{"compound": "D0c Pt₃Al", "method": "DFT-PBEsol", "ΔHf [eV atom⁻¹]": -0.71, "measured": "Pt3Al (P4/mbm): formation enthalpy -280 kJ/mol (quoted from the de Boer 1988 and Pretorius 1991 compilations)"}